Compound	Space group	System	Theory	Remark	Atomic volume [Å3/atom]	experimental value
MnRuO3	R3c	-	WC	-	10.0	-
infinite-layer SrCoO$_{2}$	-	-	rigid-ion Morse (force field)	doubtful: it relaxed to a cell whose proportions differ from the given one's by over 8%	14.0	-
hydrophilite (CaCl$_{2}$)	-	-	MACE-MPA-0+D3(BJ) (machine-learned potential)	-	27.4	volume = 28.09 Å³/atom (diffraction)
tetragonal C1 Hf2 N1	P4/mmm, no. 123	1 + 1 superlattice	PBEsol	-	11.8	-
Co3SiGe	P-6m2	1 + 1 superlattice	PBEsol	-	12.0	-
hexagonal Al1 As1	P6$_{3}$mc, no. 186	-	PBE	-	18.6	Al1 As1 (F-43m): volume = 22.67 Å³/atom (diffraction)
trigonal Hg2 Se1 Te1	P3m1, no. 156	3 + 3 superlattice	r2SCAN	-	32.6	-
cubic perovskite MgAgF$_{3}$	Pm$\bar{3}$m, no. 221	-	PET-MAD-S 1.6+D3(BJ) (machine-learned potential)	-	11.7	-
tetragonal Ni1 Pd1	P4/nmm, no. 129	4 + 4 superlattice	MACE-MPA-0 (machine-learned potential)	-	13.2	-
orthorhombic Ge2 Hf1 Si2 V2 Zr1	Pmm2, no. 25	2 + 2 superlattice	PBEsol	-	15.9	-
monoclinic Nb1 Sb4 Ta1	P2/c, no. 13	2 + 2 superlattice	PET-OMAD-S (machine-learned potential)	-	22.2	-
monoclinic Co4 Cu2 Ni1 Pt1	P2/m, no. 10	2 + 2 superlattice	EAM (force field)	-	11.6	-
TiWCo4	F-43m	-	EAM (force field)	-	12.9	-
Zr3Nb3Hg2	P321	3 + 3 superlattice	SevenNet-0 (machine-learned potential)	-	20.4	-
tetragonal Ge2 Mo1 Si2 W1	P4mm, no. 99	1 + 1 superlattice	PBE	-	14.5	-
trigonal F1 Li2	P$\bar{3}$m1, no. 164	-	PBEsol	-	11.8	-
tetragonal Br2 Cs1 Rb1	P4/mmm, no. 123	1 + 1 superlattice	r2SCAN	-	37.8	-
cubic Au1 Li1 Mg2	Fm$\bar{3}$m, no. 225	1 + 1 superlattice	PBE+D4	-	17.3	-
CuAu-I GaAlAs$_{2}$	-	-	GFN1-xTB (tight binding)	-	22.8	-
tetragonal Cu3 Se1 Te1	P4mm, no. 99	1 + 1 superlattice	PBEsol	-	17.2	-
orthorhombic Br1 Cl1 F4 La4 Sb2	Pmm2, no. 25	2 + 2 superlattice	PBE	-	23.0	-
AgIn	C2/m	-	PBE+D3(BJ)	-	20.5	-
Al2AsP	P-4m2	1 + 1 superlattice	PBE	-	22.1	-
cubic perovskite CsHgF$_{3}$	Pm$\bar{3}$m, no. 221	-	PBE	-	20.4	volume = 19.09 Å³/atom (diffraction)
rhombohedral Ni3 S2	R32, no. 155	-	PET-OMat-S (machine-learned potential)	-	13.4	volume = 13.60 Å³/atom (diffraction)
orthorhombic Al2 As2 B1 In1 Sb2	Pmm2, no. 25	-	MACE-MPA-0 (machine-learned potential)	-	24.9	-
ZrPtSi2	Pmn21	-	PET-OMAD-S (machine-learned potential)	-	15.4	-
trigonal As1 C2 P1 V4	P$\bar{3}$m1, no. 164	2 + 2 superlattice	r2SCAN	-	11.4	-
Ga2SbAs	Pmn21	4 + 4 superlattice	PBEsol	-	25.5	-
orthorhombic Mo4 Ta1 W1	Cmmm, no. 65	1 + 1 superlattice	r2SCAN	-	16.0	-
A15 Mo$_{3}$Ir	-	-	r2SCAN	-	15.4	-
tetragonal Hf1 O6 Pb2 Zr1	P4mm, no. 99	2 + 2 superlattice	PBEsol	-	14.2	-